Computed values

crystal; symmetry; experimental value; theory; result
Sn2SeS3; R-3m; -; WC; bulk elastic modulus 38 GPa
hexagonal diamond Sn; -; Sn (I41/amd): volume = 27.06 Å³/atom (298 K, diffraction); PET-OMAD-S (machine-learned potential); cell volume per atom 34.8 Å3/atom